Calculated properties

With PBEsol, we obtain for Ag₂GeSSe₂ [Cmc2₁, no. 36] a volume of 23.6 Å³/atom.

With HSE06+D3, we obtain for TiS₃ [P2₁/m, no. 11] a volume of 18.5 Å³/atom. Experiment gives it a volume of 18.12 Å³/atom (293 K, diffraction).

Calculations on C16H11BrO [P21/c] with HSE06+D3 yield a volume of 10.6 Å³/atom. As measured, it has a volume of 10.64 Å³/atom (153 K, diffraction).

Calculations on W₂MnTe₄Se₂ [P3m1, no. 156] with rVV10 (remark: not the ground state) yield a volume of 25.5 Å³/atom.